Simulation summary

Crystal, Symmetry, Case, Method, Remark, Result, observed
SnPt3S4Se4, Cm, -, HSE12+SOC, -, calculated lowest direct band-gap energy E_dir 1.136 eV, -
strontium magnesium zinc silicide SrMgZn₂Si₂, P3̄m1, "(112̄0)-oriented surface, 8.4 Å thin film", MACE-MPA-0 (machine-learned potential), -, surface energy per unit area 0.76 J/m^2, -
hafnium niobium vanadium nitride HfNb₂VN₄, P3m1, "neutral Nb-on-vanadium antisite defect, 32-site supercell", HSE06 hybrid DFT, -, D(E) averaged from about 0.4 eV below to about 0.4 eV above E_F 0.191 states/eV per atom, -
VWMoMn intermetallic, F4̄3m, "Ti at the vanadium position, sublattice concentration 1/8", mBEEF, doubtful: it includes the strain energy of another functional's geometry, substitution energy -0.73 eV, -
Zr₃NbTa₂Au₄ intermetallic, Amm2, -, HSE06 hybrid DFT, -, average volume per atom 18.9 Å³/atom, -
TiAu₂Zn₂ intermetallic, Cmcm, -, PET-OMAD-S (machine-learned potential), -, ΔH_f -0.31 eV per atom, -
chalcopyrite zinc germanium arsenide, I4̄2d, "Te at the Ge position, sublattice concentration 1/8", DFT (PBEsol), -, calculated electronic gap between occupied and empty levels 0.000 eV, -
barium strontium sulfide Ba₂SrS₃, -, "slab cut parallel to the (100) plane, thickness ≈ 11 Å, indexed as {110} in the underlying cubic cell", HSE06 hybrid DFT, -, ionization potential 4.30 eV, -
K2NiF4-type strontium orthotitanate, -, "(001)-oriented surface, 6.3 Å thin film", HSEsol, -, calculated E_g 3.42 eV, "bulk Sr2TiO4 (K2MgF4-type layered perovskite, I4/mmm): band gap 3.46 eV (powder, diffuse reflectance spectroscopy)"
ordered K₀.₅Na₀.₅CuTe, P3̄m1, "Bi at the Te position, sublattice concentration 1/8", BEEF-vdW, -, substitution energy 1.70 eV, -
Sc₄CSe₃, Cmmm, "Y at the Sc position (12-fold site), sublattice concentration 1/16", r2SCAN meta-GGA, -, D(E) averaged from about 0.4 eV below to about 0.4 eV above E_F 0.346 states/eV per atom, -
Ca₂Ge₃O₈, C2/m, "(110)-oriented surface, 10.3 Å thin film", r2SCAN meta-GGA, -, ionization potential 6.86 eV, -
K2AuCoO4, Amm2, "(010) surface, 6.6 Å film", HSE06 hybrid DFT, -, surface energy per unit area 0.22 J/m^2, -
B₂PAs, I4̄2d, "(110)-oriented surface, 11.5 Å thin film", r2SCAN meta-GGA, -, surface energy per unit area 1.83 J/m^2, -
ordered BeSe₀.₅Te₀.₅, I4̄2d, -, SevenNet-l3i5 (machine-learned potential), -, average volume per atom 20.2 Å³/atom, -
Zr4ZnGaC2, P-6m2, "(11-20) surface, 4.9 Å film", r2SCAN meta-GGA, -, D(E) averaged from about 0.2 eV below to about 0.2 eV above E_F 0.837 states/eV per atom, -
Mg8PdAu2, Immm, "(001) surface, 18.7 Å film", r2SCAN meta-GGA, -, work function 3.86 eV, -
PbBiAsO5, P-1, -, r2SCAN meta-GGA, doubtful, harmonic mean of the directional hole effective masses 2.345 m0, -
ordered In₀.₆Al₀.₄P₀.₂As₀.₈, Imm2, -, OFR2, -, calculated lowest direct band-gap energy E_dir 0.757 eV, -
chromium selenide Cr₃Se₈, R3̄, "neutral Se vacancy (4-fold site), Se-rich environment, 33 atoms per supercell", SevenNet-0 (machine-learned potential), -, defect formation enthalpy ΔH_f 2.01 eV, -
Ti3Ru2Cu, P4/mmm, "(110) surface, 8.6 Å film", r2SCAN+SOC, -, surface energy per unit area 2.33 J/m^2, -
AgInSe2, R-3m, "(11-20) surface, 7.9 Å film", r2SCAN meta-GGA, -, mean distance to the closest neighbouring atom 2.478 Å; geometric slab thickness excluding atomic radii 11.15 Å; minimum atomic pair distance r_min 2.439 Å, -
Mg2MnSe3, Cm, "neutral Mg vacancy, 30-atom cell", DD-r2SCANH, not the ground state, calculated widest DOS gap near the Fermi level E_F 2.384 eV; total magnetization of the cell 23 Bohr magnetons; maximum local spin moment 4.471 Bohr magnetons, -
zirconium nickel germanide Zr₂NiGe₂, C2/m, "(010)-oriented surface, 7.9 Å thin film", r2SCAN meta-GGA, -, surface energy per unit area 2.17 J/m^2, -
PtCu4, I4/mmm, "(101) surface, 10.8 Å film", r2SCAN+SOC, -, calculated E_g 0.00 eV, -
titanium tantalum oxide TiTaO₄, P2₁/c, "(001)-oriented surface, 10.1 Å thin film", HSE12s, -, calculated E_g 2.53 eV, -
MnY₂AsO₈, I4̄m2, "(100)-oriented surface, 7.1 Å thin film", HSE06 hybrid DFT, -, net magnetic moment μ 0.17 Bohr magnetons per atom, -
RhAsS, Pca2₁, "(010)-oriented surface, 17.3 Å thin film", DFT (PBEsol), -, conduction band minimum below the vacuum level 4.66 eV, -
magnesium titanium indium carbide MgTi₄InC₂, P6̄m2, -, BLYP, -, D(E) averaged from about 0.4 eV below to about 0.4 eV above E_F 0.625 states/eV per atom, -
NbV₆Mo₂ intermetallic, C2/m, "(001)-oriented surface, 8.7 Å thin film", rev-vdW-DF2, -, work function 3.87 eV, -
lanthanum yttrium rhodium antimonide La₂YRh₄Sb₃, P4̄m2, "neutral interstitial Rh, 30-atom supercell, referenced to the pure elements", r2SCAN meta-GGA, -, defect formation enthalpy ΔH_f -0.45 eV, -
PbSe, P-3m1, "neutral Pb vacancy, 36-atom cell, Pb-rich", PET-OMat-S (machine-learned potential), -, defect formation enthalpy ΔH_f 1.50 eV, -